First-principles data

At the r2SCAN level, tetragonal NiFeBaAs2 (space group I-4m2) (no spin) shows a crystallographic density Dx of 6.82 g/cm^3, a cohesive energy per atom of 3.99 eV per atom and a density of states at the Fermi energy of 1.089 per eV per atom. According to r2SCAN, delta-SnAu (space group P63/mmc) has a theoretical E_gap of 0.00 eV. In the lab, it shows a band gap of 0 eV (B8_1, a metal, no gap). According to r²SCAN+D4, monoclinic arsenic trioxide (space group P21) has a formation enthalpy of -1.27 eV per atom. Experiment gives As2O3 (monoclinic, P21/c) a formation enthalpy of -653 kJ/mol, or -1.354 eV/atom (298 K). According to PBE, rhombohedral Cr3YB4S12 (space group R32) has a theoretical E_gap of 1.02 eV. At the r²SCAN+rVV10 level, trigonal Be2ScCN (space group P3m1) shows a modulus of rigidity of 188 GPa and a Young's modulus of 432 GPa. At the r2SCAN level, monoclinic Fe2CuO2F4 (space group P21/c) shows a formation enthalpy of -2.01 eV per atom. According to PBE, tetragonal IrNb5B2 (space group I4/mcm) has a formation enthalpy of -0.49 eV per atom. According to r²SCAN+rVV10, As2SeS2 (space group Cm) has a crystallographic density Dx of 3.63 g/cm^3 and a cohesive energy per atom of 3.12 eV per atom. According to r²SCAN+rVV10, monoclinic Lu6CsSbS11 (space group Pm) has a formation enthalpy of -2.02 eV per atom. At the r2SCAN level, cubic PdTlF3 (space group Pm-3m) shows a crystallographic density Dx of 7.68 g/cm^3, an energy above the convex hull of competing phases of -53 meV atom⁻¹ and a cohesive energy per atom of 3.44 eV per atom. In the lab, it shows a density of 7.67 g/cm³ (perovskite, X-ray). According to r2SCAN, Au (space group Fm-3m) has a V/N of 17.5 Å^3/atom. When it is measured, the volume is 16.88 Å³/atom (293 K, diffraction). According to PBE, PbMgF6 (space group R-3) has a crystallographic density Dx of 4.67 g/cm^3, an energy above the convex hull of competing phases of -49 meV atom⁻¹ and a cohesive energy per atom of 3.94 eV per atom.